crystal  symmetry  case  theory  remark  result  measured
RhYH6  R-3m, #166  -  PET-MAD-S 1.6 (machine-learned potential)  -  compression modulus 70 GPa  -
ZnAg2Au  I4/mmm, #139  -  TM  -  mean density of states in a window of roughly ±0.2 eV centred on EF 0.274 states/eV per atom; average Fermi velocity 12.73 10⁵ m/s  -
Al2GaAs3  P3m1, #156  +2.4% equibiaxial strain in (11-20)  PBEsol+D3  -  strain energy 12.25 meV/atom; direction-averaged in-plane stress σip (positive for tension) 3.506 GPa  -
HgMnMg2Te4  P3m1, #156  -  TASK  not the ground state  average electron effective mass 0.18 mₑ  -
HfSnO4  I-4m2  -  GGA-PBEsol  doubtful: two programs disagree under PBEsol  c-axis component of the lattice thermal conductivity tensor at 300 K 10.45 W/(m K)  -
ordered CdGe0.5Si0.5As2  I-4, #82  at p = 3 GPa  DFT-LDA  -  volume 23 Å3/atom  -
ordered ZnS0.5Te0.5  R3m, #160  -  AM05  doubtful: it includes the strain energy of another functional's geometry  E_f -0.5 eV/atom  -
Ba3GeS4O  R3m, #160  -  HSE  -  calculated VBM–CBM gap 3.7 eV  Ba3GeS4O (orthorhombic antiperovskite-type, Pca21): band gap 3.63 eV (powder, diffuse reflectance spectroscopy)
ordered Sr0.5Ca0.5Ir2Ge2  Cmmm, #65  +0.5% equibiaxial strain in (001)  BEEF-vdW  -  mean density of states in a window of roughly ±0.2 eV centred on EF 0.280 states/eV per atom; strain energy 0.542 meV/atom; direction-averaged in-plane stress σip (positive for tension) 1.069 GPa  -
Ag3Ga  Pm-3m  +1.6% biaxial strain in the (111) plane  rSCAN  -  mean density of states in a window of roughly ±0.2 eV centred on EF 0.307 states/eV per atom; average Fermi velocity 11.69 10⁵ m/s  -
Cd2Hg3S3Se2  Imm2  -  GGA-PBEsol  -  volume 26 Å3/atom  -
HfS  I41md, #109  -  MACE-MPA-0+D3(BJ) (machine-learned potential)  -  volume 17 Å3/atom  -
TlCs4I4Cl  I4, #79  -  LAK  -  calculated VBM–CBM gap 4.0 eV  -
GaB2N2P  I-4m2, #119  +1.2% equibiaxial strain in (001)  r²SCAN  -  strain energy 3.350 meV/atom; direction-averaged in-plane stress σip (positive for tension) 4.746 GPa  -
Sn2GeSiO8  C2/m  -  PET-OMAD-S (machine-learned potential)  -  compression modulus 220 GPa  -
PdNiBi  P-62m  -  HSE  -  minimum optical phonon frequency ω_min at the Γ point (imaginary modes negative) 35.90 cm⁻¹  -
ScFe2CrN  P4/mmm, #123  -  PET-OMat-S (machine-learned potential)  -  volume 12 Å3/atom  -
AgScBaS2Se  Cmcm, #63  at p = 3 GPa  r²SCAN  -  longest Se bond length in the first coordination shell 2.744 Å; ΔV/V -4.854 %  -
AlSiS  R-3m, #166  +1.5% equibiaxial strain in (0001)  rev-vdW-DF2  -  calculated direct gap Eg,dir 1.318 eV  -
Ga4Mg4P3N  I4mm, #107  -  PET-OMAD-S (machine-learned potential)  -  highest Gamma-point phonon wavenumber of the calculated cell 669.6 cm⁻¹  -
wurtzite BeTe  P63mc, #186  at p = 1 GPa  HSE  -  minimum optical phonon frequency ω_min at the Γ point (imaginary modes negative) 70.17 cm⁻¹  -
ordered AlP0.6Sb0.4  R3m, #160  -  r²SCAN  -  cell length a 4.065 Å; c lattice constant 50.04 Å; mass per unit volume 3.280 g/cc; ⟨dNN⟩ 2.443 Å; shortest P–neighbor distance in the first coordination shell 2.372 Å; longest P bond length in the first coordination shell 2.453 Å  -
GaNiSrGe2  I4mm, #107  -  BLYP  -  mean density of states in a window of roughly ±0.2 eV centred on EF 0.366 states/eV per atom  -
ordered Hf1.5Ti0.5Rh  P4/mmm, #123  -  GGA-PBEsol  -  E_f -0.6 eV/atom  -
Hf4C2SbTe  P-6m2  -  PET-OMat-S (machine-learned potential)  without LO-TO splitting  ω_max(Γ) 541 cm⁻¹  -
chalcopyrite MgSiP2  -  applied [100]–[001] shear of +2.25%  r²SCAN+D4  -  one-third of the trace of the high-frequency dielectric tensor 7.725; isotropically averaged refractive index n(λ → ∞) 2.779  unstrained MgSiP2 (I-42d): electronic permittivity 7.622 (single crystal, along c, ellipsometry)
MnCo4Fe  P6/mmm, #191  uniaxially strained by -2.4% along [0001]  DFT-LDA  -  net magnetization 0.1 μB/atom  -
Mg4Te7O  R3, #146  -  rMS-RPBEl  -  volume 28 Å3/atom  -
ordered AlSe0.5S0.5  P2/m, #10  -  PET-OMat-S+D3(BJ) (machine-learned potential)  -  compression modulus 31 GPa  -
GaNiRuSi  Pmmm, #47  using the RuNiGaAl cell parameters  r²SCAN+rVV10  -  mean density of states in a window of roughly ±0.2 eV centred on EF 0.593 states/eV per atom; average Fermi velocity 3.724 10⁵ m/s; maximum local spin moment 0.000 Bohr magnetons  -
In3AuBa2  Cm, #8  +3% equibiaxial strain in (001)  r²SCAN+SOC  -  volume 32 Å3/atom  -
In6Ni2CuPd3  R-3, #148  -  HSE  -  mean density of states in a window of roughly ±0.4 eV centred on EF 0.346 states/eV per atom  -